We ran DFT (PBEsol) on Ag$_{3}$CuRu$_{2}$ (Amm2, orthorhombic) and found that its volume is 14.8 Å³ per atom.
We ran HISS on Pb$_{3}$Zn$_{2}$S$_{2}$Te$_{3}$ (Imm2, orthorhombic) (on the lattice of Cd3Zn2S2Te3) and found that its calculated smallest direct gap is 0.607 eV.
We ran HSEsol on NiCN$_{2}$ (Cmcm, orthorhombic) and found that its largest spin moment on one atom is 1.543 μB.
Experiment gives unstrained CuGaSe2 (I-42d) a band gap of 1.63 eV. When chalcopyrite CuGaSe$_{2}$ (+2.4% shear strain between [110] and [001]) is calculated with r2SCAN0, the calculated smallest direct gap is 2.202 eV.
Experiment gives C11H12FIN4O3 (P1) at ambient pressure a volume of 10.30 Å³/atom (293 K, diffraction). We ran MACE-MPA-0+D3(BJ) (machine-learned potential) on C$_{11}$H$_{12}$FIN$_{4}$O$_{3}$ (P1, triclinic) (at 1 GPa) and found that its volume is 10.3 Å³ per atom.
When OsSn$_{2}$ (I4/mcm, tetragonal) (+3% uniaxial strain along [100]) is calculated with DFT (r2SCAN) (remark: doubtful: the cell's symmetry or starting geometry may have kept it from a lower structure), the density of states within about 0.2 eV of the Fermi level is 0.819 states/eV per atom, the energy relative to the unstrained cell is 10.94 meV/atom and the uniaxial stress, positive in tension is 5.420 GPa.
When Ge10SiC (Cm) (at 4 GPa) is calculated with DFT (PBEsol), the density of states within about 0.4 eV of the Fermi level is 0.110 states/eV per atom.
When Cu3IrIn8 (Pm-3m) (at 3 GPa) is calculated with SevenNet-0 (machine-learned potential), the volume is 21.0 Å³ per atom.